According to GGA-PBE, quartz (SiO2) (P3121, no. 152) ((0001) in-plane biaxial strain of -1%) has a calculated direct band gap of 6.005 eV. Measurements on unstrained SiO2 (P42/mnm) find an optical gap of 8.75 eV (single crystal, 290 K, optical absorption threshold).
At the HSE03 level, a free-standing 2D crystal of BiAsSe2Te (under an in-plane biaxial strain of +2%) shows a calculated direct band gap of 1.414 eV.
At the WC level, ordered Ga1.5Al0.5O3 (Cm, no. 8) shows a calculated direct band gap of 2.410 eV. In experiments on Ga1.5Al0.5O3 (alloy, monoclinic beta, C2/m), the band gap is 5.15 eV (film, XPS energy loss onset).
At the GGA-PBEsol level, V2O5 (Pbam) (at 10 GPa) shows a calculated direct band gap of 0.566 eV. As measured, V2O5 (Pmmn) at ambient pressure has a smallest direct gap of 2.3 eV (powder, diffuse reflectance).
At the HSE06 level, NbVO5 (Cm, no. 8) (strained +6.75% in shear between [010] and [100]) shows a calculated direct band gap of 3.319 eV.
At the HSE06@PBE level, beta-SrBr2 (Fm-3m, no. 225) shows a calculated direct band gap of 5.634 eV.
At the HSEsol level, galena (PbS) (Fm-3m) shows a calculated direct band gap of 0.637 eV. Measurements on it find a smallest direct gap of 0.41 eV (rocksalt, 300 K, direct).
According to PBE0, La2YAlO6 (P3m1) has a calculated direct band gap of 5.196 eV.
At the GW (G0W0@PBE) level, ScInN2 (P3m1) (-3% biaxial strain in the (0001) plane, other dimensions held) shows a calculated direct band gap of 2.407 eV.
At the HSE06@PBE level, ilmenite-type ZnGeO3 (R-3, no. 148) ((10-10) in-plane biaxial strain of +0.5%) shows a calculated direct band gap of 3.989 eV.
According to GGA-PBEsol, ordered PbS0.875Se0.125 (P2/m, no. 10) has a calculated direct band gap of 0.166 eV.
At the HSE06@PBE level, Sr4PdO6 (R-3c, no. 167) (fixed Ca4PdO6 cell) shows a calculated direct band gap of 3.373 eV.